| Formula | Space group | System | Method | Remark | Formation energy per atom [eV/atom] | measured |
|---|---|---|---|---|---|---|
| B5P2As2Sb | I-4m2 | - | DFT (PBEsol) | - | 0.0 | - |
| GeSiN2O | No. 1 | 52% unlike-species pairs, P1 ordering | MS2 | doubtful: it includes the strain energy of another functional's geometry | -1.1 | - |
| gamma-FeTiH2 | No. 65 | - | DFT (PBE) | - | -0.3 | - |
| Mo3VSe5Te3 | No. 156 | - | DFT (PBE) | doubtful: it includes the strain energy of another functional's geometry | -0.5 | - |
| Ba2Hf2SiCl5 | Immm | - | PET-OMAD-S (machine-learned potential) | - | -1.6 | - |
| TaVNb2O10 | Cm | - | DFT (r2SCAN) | - | -2.8 | - |
| GeSb2Te4 | No. 160 | - | rev-vdW-DF2 | - | -0.1 | GeSb2Te4 (layered tetradymite-like, R-3m): formation enthalpy -79.14 kJ/mol (298 K, silver-saturated, extrapolated from 455-505 K, EMF of galvanic cells) |
| HfZrTiSe6 (hafnium zirconium titanium selenide) | No. 156 | - | DFT (r2SCAN) | - | -1.1 | - |
| Ca3SiSe | No. 156 | - | r²SCAN+SOC | - | -1.0 | - |
| Co-Ni-Ag compound Co2NiAg | No. 25 | - | DFT (PBEsol) | - | 0.3 | - |
| PbK4CS | No. 160 | - | PBE+D3 | doubtful: it includes the strain energy of another functional's geometry | -0.1 | - |
| CsCl-type ZnY | - | - | DFT (PBEsol) | - | -0.4 | formation enthalpy -89.7 kJ/mol (give or take 0.023, extrapolated from higher temperatures, at 298 K, from the vapour pressure of zinc) |